First-principles data

evGW0@r2SCAN predicts that In4AlP5 [I-4] has a calculated direct band gap of 1.898 eV. When Al0.2In0.8P (P63mc) is measured, the band gap is 1.8 eV (nanostructure, 300 K, broad cathodoluminescence peak assigned to the shell).
r2SCAN+rVV10 predicts that monoclinic Ca2PbBr6 [#12] has an a-axis lattice constant of 17.56 angstrom, a length of lattice vector b of 4.281 angstrom, a c-axis lattice parameter of 8.015 angstrom, a ρ of 4.251 g/cc, an average nearest-neighbor distance of 2.912 angstrom and an angle β between the conventional lattice vectors a and c of 96.21 °.
HSE12+SOC predicts that InCu [Cmcm] has an average DOS within approximately ±0.2 eV of the Fermi level of 0.276 states/eV per atom and a Fermi-surface average of vF of 12.77 10⁵ m/s.
HSE predicts that monoclinic AgIn4 [#12] has a calculated bandgap of 0.00 eV.